DFT results

| Crystal | Symmetry | expt. | Theory | Calculated band gap [eV] |
|---|---|---|---|---|
| CaGa2O(BO3)2 | R-3c, no. 167 | - | DD-r2SCANH with spin-orbit coupling | 8.2 |
| K5Bi4InTeS9 | R3m | - | r2SCAN+rVV10 | 0.4 |
| PaO(CO3)(OH) | P21, no. 4 | - | r2SCAN+rVV10 | 2.6 |
| GaOF | Pnma, no. 62 | - | hybrid DFT (HSE06) | 4.7 |
| NaLiAl3SbTe4 | P1 | - | r2SCAN+rVV10 | 2.4 |
| Ag3CuAl4Si4S16 | P-4, no. 81 | - | hybrid DFT (HSE06) | 3.9 |
| CdThSe3 | Cmcm, no. 63 | - | hybrid DFT (HSE06) | 1.7 |
| LaBi3Ge5HBO17 | P1, no. 1 | - | r2SCANh | 4.4 |
| diaspore-type gallium oxide hydroxide | - | GaO(OH) (Pnma): band gap 4.9 eV (nanostructure, UV-vis absorption) | hybrid DFT (HSE06) | 5.2 |
| GaAl3P4 | Pmn21 | - | hybrid DFT (HSE06) | 2.3 |
| BaSiO3 (barium metasilicate) | Pnma, no. 62 | - | DFT (r2SCAN) | 4.2 |
| Na8TiAs4 | Fd-3m, no. 227 | - | hybrid DFT (HSE06) | 1.8 |
| Y3ZnPO3F2 | P4/nmm | - | G0W0 with spin-orbit coupling | 2.6 |
| Mg11Hg4GeTe16 | Pmm2, no. 25 | - | HSEsol | 0.8 |
| CuGaHfS3 | Cmcm, no. 63 | - | DD-r2SCANH with spin-orbit coupling | 1.4 |
| Ba6Mn5V2O3(PO4)(P2O7)5 | P1 | - | r2SCAN+U | 1.2 |
| PbMg3Cd4Zn8Se16 | P-4m2, no. 115 | - | an optimally tuned hybrid with spin-orbit coupling | 1.5 |
| La2ZrO5 | Pnma | - | hybrid DFT (HSE06) | 5.3 |
| Cu2SiSe3 | P31, no. 144 | - | hybrid DFT (HSE06) | 1.2 |
| ZnGeO3 (zinc metagermanate) | P3112, no. 151 | - | G0W0 with spin-orbit coupling | 4.7 |
| KNaMgSnSe4 | P2/c, no. 13 | - | hybrid DFT (HSE06) | 1.6 |
| CdZnSn2As4 | I-4 | - | G0W0 with spin-orbit coupling | 0.3 |
| HfTi3O8 | P2/c | - | hybrid DFT (HSE06) | 4.7 |
| CsSr5N10 | Cmme | - | hybrid DFT (HSE06) | 0.0 |